First-principles data

WS2 (P63/mmc), sheet, 4 layers | PBE+D3(BJ) | ionisation energy 5.08 eV [experiment: WS2 (R3m): ionisation energy = 5.74 eV (film, 1 layer)]
Zn<sub>6</sub>SeTe<sub>5</sub>(100) (#5), 6.4 Å thin film | SevenNet-0+D3(BJ) (machine-learned potential) | γ<sub>surf</sub> 0.43 J/m2
HCdOCl (#186), neutral H vacancy, periodic cell with 32 atoms | GGA-PBEsol | net spin magnetic moment per cell 1 μB | max. atomic spin moment m<sub>s</sub> 0.735 μB
LaY (#194) | GGA-PBE | volume per atom 35.0 Å3/atom
rutile GeO<sub>2</sub>(110), 9.4 Å thin film | PBEsol+D3(BJ) | EA 6.37 eV
PbCdSnTe3 (P3m1), (11-20) surface, 4.4 Å film | GGA-PBEsol | ionisation energy 4.91 eV
CdZnSeTe (P3m1), Sb substituting for Te (next to 3 Cd and 1 Zn), 12.5% Sb | GGA-PBE (remark: doubtful: the moment doesn't fit the electron count, so bands are partly filled on this k-mesh) | calculated E<sub>gap</sub> (HOMO-LUMO) 0.000 eV
AuCu3-type LaPd<sub>3</sub> | r²SCAN | DOS near E<sub>F</sub> (about ±0.2 eV) 0.228 states/eV per atom | mean magnitude of the group velocity on the Fermi surface 7.976 10⁵ m/s